First-principles data

B20 CoSi [P2₁3], at 12 GPa by r2SCAN → Tm 2307 K [experiment: CoSi (B20, P213) at ambient pressure: melting point = 1460 °C]
zinc-blende GaP [F-43m] by r2SCAN → Tm 1758 K [experiment: melting point = 1467 °C, or 1740 K (zincblende, under 35 atm vapour pressure)]
cubic LiF [Fm-3m] by r2SCAN → Tm 1206 K [experiment: melting point = 850 °C]
B1 SrSe by PBEsol → Tm 2337 K [experiment: melting point = 1873 K (phase diagram)]
galena (PbS) [Fm-3m], at 2 GPa by PBEsol → Tm 1487 K [experiment: PbS (Fm-3m) at ambient pressure: melting point = 1127 °C, or 1400 K (congruent, liquidus maximum, slightly Pb-rich)]
B1 LiCl by r2SCAN → Tm 801.7 K [experiment: melting point = 613 °C, or 886 K]
hexagonal ZnS by r2SCAN → Tm 1837 K [experiment: ZnS (phase not stated): melting point = 1850 °C]
chalcopyrite SnCdAs₂ [I-42d] by PBEsol → Tm 611.9 K [experiment: melting point = 595 °C]
tetragonal SnZnCu₂Se₄ [I-42m] by PBEsol → Tm 781.6 K [experiment: SnZnCu2Se4 (I-4): melting point = 1081 K]
zinc-blende InSb [F-43m] by r2SCAN → Tm 946.2 K [experiment: melting point = 796 K]
antifluorite SnMg₂ by r2SCAN → Tm 1138 K [experiment: melting point = 778 °C (cubic)]
sphalerite ZnTe by r2SCAN → Tm 1462 K [experiment: melting point = 1295 °C (maximum melting point)]
B1 CaS by r2SCAN → Tm 2677 K [experiment: melting point = 2525 °C, or 2798 K (cubic)]
B1 SrO by r2SCAN → Tm 2676 K [experiment: melting point = 2660 °C (relative to alumina at 2042 C, solar furnace freezing point)]
B1 BaS by r2SCAN → Tm 2336 K [experiment: melting point = 2205 °C]
rock-salt CaO by r2SCAN → Tm 3007 K [experiment: melting point = 2927 °C (adopted intermediate of three solar-furnace measurements, uncertainty 50 K)]
cubic NaI [Fm-3m], at 1 GPa by r2SCAN → Tm 1132 K [experiment: NaI (rock-salt, Fm-3m) at ambient pressure: melting point = 661 °C]
cubic KBr [Pm-3m] by r2SCAN → Tm 570.1 K [experiment: KBr (fcc, Fm-3m): melting point = 734 °C]
α-Ge by r2SCAN → Tm 1360 K [experiment: melting point = 937 °C (diamond structure)]
matlockite-type PbFBr by r2SCAN → Tm 732.5 K [experiment: melting point = 834 K (PbFCl type)]
rock-salt CsCl [Fm-3m] by r2SCAN → Tm 820.1 K [experiment: melting point = 918 K (evaluated literature value)]
rock-salt AgCl [Fm-3m] by r2SCAN → Tm 503.9 K [experiment: melting point = 455 °C (approximate)]